Computed values

crystal, symmetry, functional, result, experiment
NZP-type RbTi2(PO4)3, -, PBEsol, atomic volume 13.2 Å^3/atom, "volume 12.97 Å³/atom (295 K, diffraction)"
δ-AuSn, P63/mmc, "r2SCAN+rVV10, corrected for spin-orbit coupling", formation energy per atom -0.14 eV atom⁻¹, formation enthalpy -31 kJ/mol (nickel arsenide structure)